Simulation summary

[HSE06@PBE] AlSe, sheet, +1.5% uniaxial strain along a shortest lattice vector, other dimensions held: calculated band gap = 2.25 eV
[MACE-MPA-0 (machine-learned potential)] In2AlGaS6 in R3: bulk modulus = 80 GPa
[DFT-r2SCAN] MgSc2GeO6 in P21/c, no. 14, at 15 GPa: hole mass (harmonic mean over directions) = 1.226 m_e
[revPBE] rock-salt VN in Fm-3m: mean Fermi velocity = 4.312 10⁵ m/s
[MACE-MPA-0 (machine-learned potential)] Hf2TiO6 in Immm, at 2 GPa: volume = 10.3 Å³ per atom
[PBE+U] Li2VF6 in P42/mnm, no. 136: lattice constant a = 4.667 Å, lattice constant c = 9.115 Å [experimental value: a = 4.6, c = 8.966 Å (powder X-ray diffraction)]
[HSE06@PBE] Al3GaO6 in Cm, -3% biaxial strain in the (010) plane: calculated smallest direct gap = 6.237 eV [experimental value: Al3GaO6 (alloy, R-3c): band gap = 7.88 eV (film, XPS energy-loss onset)]
[rSCAN] TaW2MoSe8 in Pmm2, no. 25: calculated band gap = 0.00 eV
[DFT-PBE] RhCo in R-3m, no. 166, +3% biaxial strain in the (0001) plane: density of states within about 0.2 eV of the Fermi level = 1.542 states/eV per atom, mean Fermi velocity = 3.330 10⁵ m/s, spin polarisation near the Fermi level = -36.98 %, largest spin moment on one atom = 1.940 μB, mean in-plane stress, positive in tension = 11.50 GPa
[DFT-PBE] In2B in Pnnm, no. 58: volume = 19.7 Å³ per atom
[DFT-r2SCAN] Hf2Rh in I4/mcm: density of states within about 0.2 eV of the Fermi level = 1.103 states/eV per atom
[DFT-PBE] InAlN2 in Pna21: calculated band gap = 1.52 eV [experimental value: Al0.5In0.5N (alloy, wurtzite, P63mc): optical gap = 2.56 eV (film, sputtered on sapphire, degenerate n-type 10^20-10^21 cm-3, Burstein-Moss shifted)]
[PBE+D3(BJ)] ordered Ta0.5Nb0.5WS4 in Pmm2, no. 25, +4.5% biaxial strain in the (010) plane, other dimensions held: mean distance to the nearest neighbour = 2.450 Å, shortest distance from Nb to its first shell of neighbours = 2.480 Å, longest distance from Nb to its first shell of neighbours = 2.514 Å
[DFT-PBEsol] wurtzite CdS in P63mc, no. 186, -2.4% uniaxial strain along [11-20], other dimensions held: lowest optical phonon at the zone centre (negative if imaginary) = 35.98 cm⁻¹
[DFT-PBE] YScInN3 in Imm2, no. 44 (remark: doubtful): hole mass (harmonic mean over directions) = 0.617 m_e
[DFT-PBEsol] TiSi3O8 in Cmmm, no. 65: volume = 8.5 Å³ per atom
[DFT-PBE] NbP in P63/mmc, no. 194, started as wurtzite (remark: doubtful: it includes the strain energy of another functional's geometry): energy relative to the Pnma structure = 316.5 meV/atom
[PET-MAD-S 1.6 (machine-learned potential)] PtS2, free-standing 2D crystal: mean in-plane Young's modulus of the sheet = 72.04 N/m
[DFT (LDA)] TaWCo6 in P-6m2, no. 187: density of states within about 0.2 eV of the Fermi level = 0.928 states/eV per atom, shear modulus (Hill average) = 157.2 GPa, Young's modulus (Hill average) = 405.7 GPa, elastic constant C11 = 542.1 GPa, elastic constant C12 = 228.2 GPa, elastic constant C13 = 191.5 GPa
[PET-OMat-S (machine-learned potential)] Mo3CoPt2Si3 in P3m1, no. 156: volume = 16.2 Å³ per atom
[DFT (LDA)] MgPbSSe in R3m, no. 160: bulk modulus = 66 GPa
[SevenNet-l3i5 (machine-learned potential)] CaZrO3 in P4mm, no. 99: shear modulus (Hill average) = 17.60 GPa, Young's modulus (Hill average) = 49.62 GPa, elastic constant C11 = 216.3 GPa, elastic constant C12 = 54.43 GPa, elastic constant C13 = 82.73 GPa, elastic constant C33 = 77.72 GPa [experimental value: CaZrO3 (Pnma): Young's modulus = 180 GPa (ceramic)]
[MACE-MPA-0 (machine-learned potential)] InGa3O6 in Cm: energy of formation = -1.85 eV per atom
[HSEsol] ordered InP0.2As0.8 in Cm, no. 8, -3% biaxial strain in the (001) plane: calculated smallest direct gap = 0.513 eV
[SevenNet-0 (machine-learned potential)] CoNi2Al6 in P-3m1: elastic constant C44 = 44.97 GPa
[DFT-r2SCAN] In2GaNAs2 in P3m1, no. 156: density of states within about 0.2 eV of the Fermi level = 0.093 states/eV per atom
[PET-MAD-S 1.6 (machine-learned potential)] ordered Si0.25Ge0.75O2 in C2, no. 5, -2.4% biaxial strain in the (010) plane: volume = 14.0 Å³ per atom
[SCAN] CoNiZnSn in P4mm, no. 99, -1.2% biaxial strain in the (001) plane: calculated band gap = 0.00 eV
[MACE-MPA-0 (machine-learned potential)] In6AlP7 in I-4m2, no. 119: shear modulus (Hill average) = 30.49 GPa, Young's modulus (Hill average) = 80.15 GPa, elastic constant C11 = 121.1 GPa, elastic constant C12 = 34.36 GPa, elastic constant C13 = 59.56 GPa, elastic constant C33 = 97.90 GPa
[DFT-HSE06] cubic perovskite SrTiO3, +1% uniaxial strain along [111]: calculated band gap = 3.39 eV [experimental value: unstrained SrTiO3 (Pm-3m): band gap = 3.2 eV (powder, photoelectrochemical photocurrent spectrum)]
[r²SCAN+rVV10] GeH in P-3m1: shear modulus (Hill average) = 19.85 GPa, Young's modulus (Hill average) = 47.24 GPa, elastic constant C11 = 109.8 GPa, elastic constant C12 = 27.63 GPa, elastic constant C13 = 6.88 GPa
[DFT-PBE] SnS2, free-standing 2D crystal: lattice constant a = 3.699 Å, mean distance to the nearest neighbour = 2.598 Å, height between the outermost atoms = 2.957 Å